Calculated properties

KCuS (P63/mmc, hexagonal) by r2SCAN+rVV10 → average volume per atom 21.1 Å^3/atom
K2SnAs2 (Ibam, orthorhombic) by r2SCAN+rVV10 → average volume per atom 33.1 Å^3/atom
K2PtTe2 (Immm) by r2SCAN+rVV10 → average volume per atom 31.8 Å^3/atom
thorium diantimonide (ThSb2) (P4/nmm, tetragonal) by r2SCAN+rVV10 → average volume per atom 29.4 Å^3/atom [measured: volume 28.97 Å³/atom (diffraction)]
Cs2TiSe3 (Cmcm, orthorhombic) by r2SCAN+rVV10 → average volume per atom 34.3 Å^3/atom
MoO(SeO3)2 (P1) by r2SCAN+rVV10 → average volume per atom 14.1 Å^3/atom
Sr2YCu3O7 (Pmmm, orthorhombic) by r2SCAN → average volume per atom 12.4 Å^3/atom
ordered Mg0.5Zn0.5ThN2 (Pmc21, orthorhombic) by r2SCAN → average volume per atom 13.8 Å^3/atom